Calculated properties

Compound & Symmetry & Case & Method & Result & observed \\
\hline
As$_8$Te$_9$ & R$\bar{3}$m, no. 166 & - & PBE+D3(BJ) & density 6.536 g/cm³; mean distance to the nearest neighbour 2.829 Å; lattice constant a 4.027 Å; lattice constant c 94.86 Å; mean distance from the As site to its first shell of neighbours 2.858 Å & - \\
ScTaH$_2$ & Pmmm, no. 47 & - & DFT-PBE & density 8.216 g/cm³; mean distance to the nearest neighbour 1.941 Å; lattice constant a 3.055 Å; lattice constant b 3.063 Å; lattice constant c 4.923 Å; mean distance from the Ta site to its 4 nearest neighbours 1.917 Å & - \\
La2SbF2Cl & P4mm & - & DFT-PBE & density 5.789 g/cm³; mean distance to the nearest neighbour 2.754 Å; lattice constant a 4.368 Å; lattice constant c 7.112 Å; mean distance from the Sb site to its 5 nearest neighbours 3.213 Å & - \\
SrB6 & Pm-3m & - & DFT-PBEsol & density 3.477 g/cm³; mean distance to the nearest neighbour 1.890 Å; lattice constant a 4.176 Å; mean distance from the Sr site to its 24 nearest neighbours 3.072 Å & density 3.39 g/cm³ (288 K), a = 4.199 Å (cubic) \\
AuCuO & Cmme & at 3 GPa & DFT (LDA) & density 10.94 g/cm³; mean distance to the nearest neighbour 1.871 Å; shortest distance from O to its first shell of neighbours 1.801 Å & - \\
W$_4$GaS$_8$ & F$\bar{4}$3m, no. 216 & -0.75% biaxial strain parallel to (001) & DFT-PBE & density 7.531 g/cm³; mean distance to the nearest neighbour 2.347 Å; shortest distance from S to its first shell of neighbours 2.321 Å; longest distance from S to its first shell of neighbours 2.603 Å; strain normal to the (001) plane 0.669 % & - \\
BaSrTiSnO$_6$ & F$\bar{4}$3m, no. 216 & -3% biaxial strain parallel to (001) & DFT (LDA) & density 6.718 g/cm³; mean distance to the nearest neighbour 2.078 Å; shortest distance from Ba to its first shell of neighbours 2.726 Å; longest distance from Ba to its first shell of neighbours 2.798 Å; strain normal to the (001) plane 2.074 % & - \\
Cs2NaInCl6 & Fm-3m & -1.6% biaxial strain in the (001) plane & DFT-PBEsol & density 3.626 g/cm³; mean distance to the nearest neighbour 2.751 Å; shortest distance from Cl to its first shell of neighbours 2.496 Å; longest distance from Cl to its first shell of neighbours 2.768 Å; strain normal to the (001) plane 0.865 % & - \\
CeNi4Cd & F-43m & -1.5% uniaxial strain along [001] & DFT-PBE & density 9.127 g/cm³; mean distance to the nearest neighbour 2.618 Å; shortest distance from Cd to its first shell of neighbours 2.903 Å; longest distance from Cd to its first shell of neighbours 3.065 Å; mean transverse strain 0.562 % & - \\
Pd2CoNiGe2 & P-6m2 & - & DFT-PBEsol & density 10.17 g/cm³; mean distance to the nearest neighbour 2.466 Å; lattice constant a 4.069 Å; lattice constant c 5.417 Å; mean distance from the Co site to its 3 nearest neighbours 2.349 Å & - \\
HfZr$_2$CN$_2$ & P$\bar{3}$m1, no. 164 & - & DFT-PBEsol & density 9.252 g/cm³; mean distance to the nearest neighbour 2.259 Å; lattice constant a 3.239 Å; lattice constant c 7.919 Å; mean distance from the Zr site to its 6 nearest neighbours 2.316 Å & - \\
Ta3W3C2N & P3 & - & DFT (r2SCAN) & density 16.07 g/cm³; mean distance to the nearest neighbour 2.119 Å; lattice constant a 5.269 Å; lattice constant c 4.868 Å; mean distance from the W site to its 3 nearest neighbours 2.107 Å & - \\
ScInN$_2$ & Cm, no. 8 & - & DFT (LDA) & density 5.469 g/cm³; mean distance to the nearest neighbour 2.091 Å; lattice constant a 12.31 Å; lattice constant b 3.517 Å; lattice constant c 8.077 Å; β of the conventional cell 101.9 ° & - \\
α-Ga2O3 & R-3c & - & DFT-PBEsol & density 6.394 g/cm³; mean distance to the nearest neighbour 1.932 Å; lattice constant a 5.006 Å; lattice constant c 13.46 Å; mean distance from the Ga site to its 6 nearest neighbours 2.006 Å & density 6.4762 g/cm³ (α (corundum type), 297 K, X-ray density), a = 4.982, c = 13.433 Å (α (corundum)) \\
platinum & Fm$\bar{3}$m, no. 225 & - & DFT-PBE & density 20.77 g/cm³; mean distance to the nearest neighbour 2.804 Å; lattice constant a 3.966 Å; mean distance from the Pt site to its 12 nearest neighbours 2.804 Å & density 21.44 g/cm³ (polycrystal, tube), a = 3.924 Å (fcc) \\
TlNaF$_2$ & R$\bar{3}$m, no. 166 & - & DFT-PBEsol & density 6.790 g/cm³; mean distance to the nearest neighbour 2.456 Å; lattice constant a 3.488 Å; lattice constant c 18.48 Å; mean distance from the Tl site to its 6 nearest neighbours 2.726 Å & - \\
AgCd$_2$AlS$_4$ & Pmn2$_1$, no. 31 & - & DFT-PBEsol & density 4.460 g/cm³; mean distance to the nearest neighbour 2.355 Å; lattice constant a 8.047 Å; lattice constant b 6.867 Å; lattice constant c 6.575 Å; mean distance from the Al site to its 4 nearest neighbours 2.262 Å & - \\
MgCr$_4$O$_8$ & F$\bar{4}$3m, no. 216 & +0.5% biaxial strain parallel to (001) & DFT-PBE & density 4.109 g/cm³; mean distance to the nearest neighbour 1.949 Å; shortest distance from O to its first shell of neighbours 1.928 Å; longest distance from O to its first shell of neighbours 2.009 Å; strain normal to the (001) plane -0.537 % & - \\
calcium orthogermanate & P6$_3$mc, no. 186 & - & DFT-PBEsol & density 3.497 g/cm³; mean distance to the nearest neighbour 1.852 Å; lattice constant a 5.656 Å; lattice constant c 7.430 Å; shortest distance from Ca to another atom 1.964 Å & Ca2GeO4 (α): density 3.62 g/cm³ \\
Mg$_2$STe & P3m1, no. 156 & - & DFT-PBEsol & density 3.147 g/cm³; mean distance to the nearest neighbour 2.532 Å; lattice constant a 4.277 Å; lattice constant c 6.937 Å; mean distance from the Mg site to its 4 nearest neighbours 2.623 Å & - \\
rocksalt sodium bromide & - & - & DFT (r2SCAN) & density 3.274 g/cm³; mean distance to the nearest neighbour 2.966 Å; lattice constant a 5.932 Å; mean distance from the Br site to its 6 nearest neighbours 2.966 Å & density 3.2 g/cm³ (single crystal, 293 K), a = 5.97 Å \\
SnGeS$_4$ & Cmmm, no. 65 & - & DFT (r2SCAN) & density 4.081 g/cm³; mean distance to the nearest neighbour 2.433 Å; lattice constant a 8.461 Å; lattice constant b 8.481 Å; lattice constant c 3.624 Å; mean distance from the S site to its 3 nearest neighbours 2.493 Å & - \\
MnFePd$_6$ & Fm$\bar{3}$m, no. 225 & - & DFT-PBE & density 10.45 g/cm³; mean distance to the nearest neighbour 2.761 Å; lattice constant a 7.809 Å; mean distance from the Pd site to its 12 nearest neighbours 2.761 Å & - \\
Cr$_3$GaB$_4$ & Pmmm, no. 47 & - & DFT-PBEsol & density 6.535 g/cm³; mean distance to the nearest neighbour 1.947 Å; lattice constant a 2.913 Å; lattice constant b 2.928 Å; lattice constant c 8.014 Å; mean distance from the Ga site to its 2 nearest neighbours 2.226 Å & - \\